crystal	symmetry	case	functional	remark	result	measured
AlB5P6O24	P-4	-	r2SCAN+rVV10	-	density ρ 2.23 g/cc; decomposition energy (negative if stable) 48 meV/atom; E_coh 6.00 eV/atom	-
Li12SnSb3	Pm-3m	-	r²SCAN	-	phonon-limited resistivity at 300 K along the most conductive direction (r2SCAN) 46.61 μΩ-cm; resistivity anisotropy ρ_max/ρ_min (r2SCAN) 1; phonon-limited resistivity at 77 K from the Ziman formula (r2SCAN) 5.88 μΩ-cm; phonon-limited temperature coefficient of resistivity α (r2SCAN, 300 K) 0.398 % per K; electron transport lifetime τtr at 300 K (Drude model, r2SCAN) 11.4 fs; unscreened plasma frequency ωp from the r²SCAN functional 3.04 eV	-
GaAlCl4	I41/a	-	r2SCAN+rVV10	-	density ρ 2.55 g/cc; decomposition energy (negative if stable) 37 meV/atom; E_coh 3.51 eV/atom	-
Al2TeO6	P42/mnm	-	r²SCAN	-	ε_inf 3.54; min ω_opt(Γ) 154 1/cm; highest zone-centre vibrational frequency including the LO shift 862 1/cm; average frequency of the IR-active modes 423 1/cm	-
TaNCl	Pmmn	-	r2SCAN+rVV10, from the optical spectrum	-	conduction-electron plasma energy 4.15 eV	-
In2ICl	R-3m	-	r2SCAN+rVV10	-	calculated smallest direct gap 1.17 eV	-
NaMgBO3	C2/c	-	r²SCAN	-	cell volume per atom 9.9 A^3/atom	volume 10.02 Å³/atom (295 K, diffraction)
LaMgPd	P-62m	-	r²SCAN	-	unscreened plasma frequency ωp from the r²SCAN functional 3.07 eV; electrical resistivity of a square nanowire 8 nm wide at 300 K (r2SCAN) 58.1 μΩ-cm; phonon-limited resistivity at 77 K from the Ziman formula (r2SCAN) 13.64 μΩ-cm; phonon-limited TCR at 300 K 0.345 % per K; electron transport lifetime τtr at 300 K (Drude model, r2SCAN) 7.9 fs; resistivity anisotropy ρ_max/ρ_min (r2SCAN) 1.64	-
Ag2CaHgF6	R-3	temperature: 300	PET-OMAD, anharmonic (SCPH) (on a structure that the potential relaxed and DFT didn't)	-	minimum static SCPH frequency in the supercell at 300 K with a machine-learning interatomic potential -3 1/cm; lowest cell-doubling ω_static (SCPH, 300 K, MLIP) 14 1/cm; lowest static optical phonon frequency at Γ, if that mode is polar (SCPH, ML potential, 300 K) 6 1/cm; anharmonicity measure σ^A at 300 K (SCPH, MLIP) 0.49; F_vib(300 K, SCPH, MLIP) -36.9 meV/atom	-
VCrSi4	Cmmm	-	r²SCAN	the magnetic order is undecided	largest atom-resolved magnetic moment 0.41 μB; saturation magnetization 0.09 T; spin polarization ratio at the Fermi energy (absolute value) 8 %; energy by which FM order is favored over the best competing order 1 meV per magnetic atom	-
HgAl2Se4	Fd-3m	-	r2SCAN+rVV10	-	average electron effective mass 0.08 m₀	-
Cs3LaI4Br2	P-4	-	r2SCAN+rVV10	-	lowest optic-mode frequency ω_opt,min 21 1/cm; phonon ω_max 171 1/cm	-
CaCuO3	Pm-3m	-	r2SCAN, from the Fermi surface	-	mean plasma energy ħω_p 5.01 eV	-
K4BeP2	R-3m	-	r2SCAN+rVV10	-	calculated Kane energy parameter of the lowest vertical band-to-band transition 0.00 eV; calculated optical absorption edge minus bandgap 0.77 eV	-
Ta2Si	I4/mcm	-	r²SCAN	-	formation energy per atom -0.61 eV/atom	formation enthalpy -29.3 kcal/mol (298 K)
K4BaP2	R-3m	-	r²SCAN	-	formation energy per atom -0.50 eV/atom	-
NaLi5Sn2	I41/amd	-	r²SCAN	-	formation energy per atom -0.37 eV/atom	-
Sc3InO	Pm-3m	-	linear response in PBEsol	-	electron-phonon interaction constant λ 0.28	-
Ca2MgHg	Fm-3m	-	PBEsol	-	calculated electronic band gap 0.00 eV	-
LiMgNiSi	F-43m	-	r²SCAN	-	cell volume per atom 12.6 A^3/atom	-
ErSeI	Pmmn	-	vdW-DF-cx	4f moments left out	net magnetization 0.00 μ_B/atom	-
Lu3TlN	Pm-3m	-	r²SCAN	-	cell volume per atom 20.2 A^3/atom	-
Pb2OS	P21/m	-	r2SCAN+rVV10	without LO-TO splitting	highest phonon wavenumber at q = 0 (without LO–TO splitting) 378 1/cm	-
CsLiBaH4	I4mm	-	r²SCAN	-	density ρ 3.48 g/cc; decomposition energy (negative if stable) 52 meV/atom; E_coh 2.42 eV/atom	-
KIO3	P1	-	r²SCAN	-	hydrostatic piezoelectric charge coefficient 19.0 pC/N; maximum shear piezoelectric coefficient 36.1 pC/N; k²_max (thickness-shear mode) 19.0 %	-
KTi2Bi2H	P4/mmm	-	PBEsol	-	density ρ 6.65 g/cc; DOS(EF) 0.46 per eV per atom	-
Ag2MgGeTe4	I-4	-	HSE06	-	calculated smallest direct gap 1.12 eV	-
PaO(IO4)	Pna21	-	r²SCAN	-	net magnetization 0.00 μ_B/atom	-
Cs3ReN3	C2/m	-	r²SCAN	-	density ρ 5.87 g/cc; decomposition energy (negative if stable) -12 meV/atom; E_coh 3.85 eV/atom	-
InSeCl	Cm	-	HSE06+D3	-	formation energy per atom -0.94 eV/atom	-
CsDy2Cu3S5	Cmc21	-	r²SCAN	4f moments left out	net magnetization 0.00 μ_B/atom	-
Sn3O4	C2/m	-	r2SCAN+rVV10	-	low-frequency dielectric constant 11.6	-